Computed values

DFT (r2SCAN) gives Pd₂CuSn₄ [R3̄m] a lattice parameter along the a axis of 4.304 angstrom, a lattice parameter c of 27.22 angstrom, a calculated density of 8.573 g/cm^3, a mean NN distance of 2.674 angstrom and a shortest nearest-neighbor distance of 2.594 angstrom.
DFT (r2SCAN) gives MgZn₂SSe₂ [Cm] a lattice parameter along the a axis of 20.75 angstrom, a lattice parameter b of 4.011 angstrom and a lattice parameter c of 6.947 angstrom.
DFT (r2SCAN) gives SrPtAs₂ [Cmcm] a lattice parameter along the a axis of 4.494 angstrom, a lattice parameter b of 16.75 angstrom, a lattice parameter c of 4.700 angstrom, a calculated density of 8.122 g/cm^3, a mean NN distance of 2.702 angstrom and an average distance from As to its 3 nearest neighbors of 2.564 angstrom.
DFT-PBEsol predicts that the Pb_{Ta} defect in ScTa₂Fe₉ [C2/m] (1 out of 6) has a lattice parameter along the a axis of 8.238 angstrom, a lattice parameter b of 4.757 angstrom, a lattice parameter c of 8.203 angstrom, an average distance from the dopant site to its 16 nearest neighbors of 2.871 angstrom and an atomic volume change ΔΩ/Ω0 of 1.843 %.
DFT (r2SCAN) gives the Bi_{Se} defect in stannite-type Cu₂HgSnSe₄ (1 out of 16) a lattice parameter along the a axis of 5.872 angstrom, a lattice parameter c of 11.65 angstrom, an average distance from the dopant site to its 4 nearest neighbors of 2.726 angstrom and an atomic volume change ΔΩ/Ω0 of 1.643 %.
DFT-PBEsol gives the Fe_{Pd} defect (site 1 of 7) in Pd₁₃Au₃ [Amm2] (1 out of 26) a lattice parameter along the a axis of 7.768 angstrom, a lattice parameter b of 7.842 angstrom, a lattice parameter c of 7.849 angstrom, an average distance from the dopant site to its 12 nearest neighbors of 2.720 angstrom and an atomic volume change ΔΩ/Ω0 of -0.426 %.
DFT (r2SCAN) gives Na substituting for Hf in rock-salt HfC [Fm-3m] (1 in 16) a lattice parameter along the a axis of 4.651 angstrom, an average distance from the dopant site to its 6 nearest neighbors of 2.434 angstrom and an atomic volume change ΔΩ/Ω0 of 0.691 %.
DFT (r2SCAN) gives Zr₂AuAg [P4/mmm] a lattice parameter along the a axis of 3.084 angstrom, a lattice parameter c of 8.266 angstrom, a calculated density of 10.29 g/cm^3, a mean NN distance of 2.991 angstrom and a shortest nearest-neighbor distance of 2.977 angstrom.
hybrid DFT (HSE06) gives the Te_{S} defect (site 2 of 3) in wurtzite-stannite MgCu₂SiS₄ (1 out of 16) a lattice parameter along the a axis of 7.637 angstrom, a lattice parameter b of 6.494 angstrom, a lattice parameter c of 6.272 angstrom, an average distance from the dopant site to its 4 nearest neighbors of 2.564 angstrom and an atomic volume change ΔΩ/Ω0 of 2.470 %.
DFT (r2SCAN) gives the Fe_{Rh} defect (4-fold site) in YRh₆Si₄ [P6̄m2] (1 out of 18) a lattice parameter along the a axis of 6.940 angstrom, a lattice parameter c of 3.763 angstrom, an average distance from the dopant site to its 4 nearest neighbors of 2.379 angstrom and an atomic volume change ΔΩ/Ω0 of -0.695 %.
DFT (r2SCAN) predicts that the Ag_{Pt} defect in L12 Pt₃In [Pm3̄m] (1 out of 24) has a lattice parameter along the a axis of 4.020 angstrom, an average distance from the dopant site to its 12 nearest neighbors of 2.853 angstrom and an atomic volume change ΔΩ/Ω0 of 0.395 %.
DFT (r2SCAN) predicts that SnCo3Ge2 [P6/mmm] has a lattice parameter along the a axis of 5.121 angstrom, a lattice parameter c of 3.778 angstrom, a calculated density of 8.530 g/cm^3, a mean NN distance of 2.426 angstrom and an average distance from Sn to its 6 nearest neighbors of 2.561 angstrom.
DFT (r2SCAN) gives MgZn₅S₄Se₂ [Cm] a lattice parameter along the a axis of 20.29 angstrom, a lattice parameter b of 3.905 angstrom and a lattice parameter c of 6.403 angstrom.
DFT (r2SCAN) predicts that NiCu2In [P4/mmm] has a lattice parameter along the a axis of 3.703 angstrom and a lattice parameter c of 3.894 angstrom.
DFT (r2SCAN) gives the Hf_{Ti} defect in Ti₂GaN MAX phase (1 out of 16) a lattice parameter along the a axis of 3.013 angstrom, a lattice parameter c of 13.30 angstrom, an average distance from the dopant site to its 3 nearest neighbors of 2.175 angstrom and an atomic volume change ΔΩ/Ω0 of 1.322 %.
DFT (r2SCAN) predicts that Sc₂RhPd [Immm] has a lattice parameter along the a axis of 4.608 angstrom, a lattice parameter b of 4.611 angstrom, a lattice parameter c of 6.474 angstrom, a calculated density of 7.224 g/cm^3, a mean NN distance of 2.816 angstrom and an average distance from Sc to its 8 nearest neighbors of 2.816 angstrom.
DFT (r2SCAN) predicts that the Ga_{Ge} defect in CuTiGe [I4/mmm] (1 out of 18) has a lattice parameter along the a axis of 3.635 angstrom, a lattice parameter c of 13.13 angstrom, an average distance from the dopant site to its 9 nearest neighbors of 2.579 angstrom and an atomic volume change ΔΩ/Ω0 of 0.069 %.
hybrid DFT (HSE06) gives Y15AuO24 [R-3] a lattice parameter along the a axis of 14.92 angstrom and a lattice parameter c of 9.187 angstrom.
DFT (r2SCAN) predicts that Rb₂KAs [P6₃/mmc] has a lattice parameter along the a axis of 5.885 angstrom and a lattice parameter c of 10.85 angstrom.
DFT (r2SCAN) gives the Ti_{Ta} defect (site 2 of 2) in Ta₃Nb₄C₇ [R3̄m] (11.1% Ti substitution) a lattice parameter along the a axis of 3.159 angstrom, a lattice parameter c of 54.17 angstrom, an average distance from the dopant site to its 6 nearest neighbors of 2.206 angstrom and an atomic volume change ΔΩ/Ω0 of -0.383 %.
hybrid DFT (HSE06) gives palmierite-type Ba3Nb2O8 [R-3m] a lattice parameter along the a axis of 6.092 angstrom, a lattice parameter c of 21.19 angstrom, a calculated density of 5.309 g/cm^3, a mean NN distance of 2.019 angstrom and an average distance from Ba to its 4 nearest neighbors of 2.717 angstrom. As measured, Ba3Nb2O8 (R-3m) has a = 6.048, c = 21.289 Å (diffraction).
DFT (r2SCAN) gives NiSn4Sb5 [Fmmm] a lattice parameter along the a axis of 5.990 angstrom, a lattice parameter b of 6.023 angstrom, a lattice parameter c of 29.81 angstrom, a calculated density of 7.056 g/cm^3, a mean NN distance of 2.850 angstrom and an average distance from Ni to its 6 nearest neighbors of 2.848 angstrom.
DFT (r2SCAN) gives In₇P₃AsSb₃ [Cm] a lattice parameter along the a axis of 7.607 angstrom, a lattice parameter b of 4.392 angstrom and a lattice parameter c of 25.32 angstrom.
DFT (r2SCAN) predicts that Ag₅Al [Cmmm] has a lattice parameter along the a axis of 4.059 angstrom, a lattice parameter b of 12.13 angstrom and a lattice parameter c of 4.114 angstrom.
DFT (r2SCAN) gives Al substituting for Zn (site 3 of 3) in Sr4PdZn3 [Pmm2] (1 in 12) a lattice parameter along the a axis of 4.540 angstrom, a lattice parameter b of 4.546 angstrom, a lattice parameter c of 11.81 angstrom, an average distance from the dopant site to its 2 nearest neighbors of 2.652 angstrom and an atomic volume change ΔΩ/Ω0 of 0.549 %.
r2SCAN+rVV10 gives Bi substituting for Te (next to 3 Mo) in WMo3S2Te6 [Imm2] (1 in 12) a lattice parameter along the a axis of 3.448 angstrom, a lattice parameter b of 28.06 angstrom, a lattice parameter c of 5.956 angstrom, an average distance from the dopant site to its 3 nearest neighbors of 2.853 angstrom and an atomic volume change ΔΩ/Ω0 of -0.072 %.
DFT (r2SCAN) gives the Ge_{Sn} defect in K₂PbSn₂Se₄ [C2/m] (1 out of 12) a lattice parameter along the a axis of 17.66 angstrom, a lattice parameter b of 4.179 angstrom, a lattice parameter c of 8.621 angstrom, an average distance from the dopant site to its 3 nearest neighbors of 2.572 angstrom and an atomic volume change ΔΩ/Ω0 of -0.791 %.
DFT (r2SCAN) gives the B_{Si} defect (site 7 of 9) in Si [P2₁/m] (1 out of 36) a lattice parameter along the a axis of 6.594 angstrom, a lattice parameter b of 3.790 angstrom, a lattice parameter c of 14.67 angstrom, an average distance from the dopant site to its 4 nearest neighbors of 2.103 angstrom and an atomic volume change ΔΩ/Ω0 of -2.550 %.
DFT (r2SCAN) predicts that ZrW₄O₁₂ [I4/mmm] has a lattice parameter along the a axis of 7.625 angstrom and a lattice parameter c of 7.319 angstrom.
DFT (r2SCAN) gives Y₂Sc₂In₃N₇ [R3m] a lattice parameter along the a axis of 3.329 angstrom and a lattice parameter c of 56.14 angstrom.
DFT-PBEsol predicts that the Y_{Gd} defect in GdPdCd [P6̄2m] (16.7% Y substitution) has a lattice parameter along the a axis of 7.520 angstrom, a lattice parameter c of 3.899 angstrom, an average distance from the dopant site to its 11 nearest neighbors of 3.147 angstrom and an atomic volume change ΔΩ/Ω0 of -0.218 %.
hybrid DFT (HSE06) gives Ag₂HgSiS₃Te [Cm] a lattice parameter along the a axis of 8.248 angstrom, a lattice parameter b of 8.031 angstrom, a lattice parameter c of 7.152 angstrom, a calculated density of 5.636 g/cm^3, a mean NN distance of 2.344 angstrom and an average distance from Si to its 3 nearest neighbors of 2.131 angstrom.